Computed values

Bi4Se3Te3 (space group P2/m)
functional: HSEsol
computed smallest direct gap: 0.482 eV

SnGeTe2 (space group Cm), +3.6% shear, axes [001] and [010]
functional: HSE06 hybrid DFT
computed smallest direct gap: 0.518 eV

rock-salt copper(I) chloride
functional: HSE06 hybrid DFT
computed smallest direct gap: 4.210 eV
experiment: CuCl (F-43m): band gap = 3.4 eV (4 K)

wurtzite GaAs (space group P63mc)
functional: GW (G₀W₀@PBE)
computed smallest direct gap: 1.375 eV
experiment: GaAs (zincblende, F-43m): band gap = 1.4 eV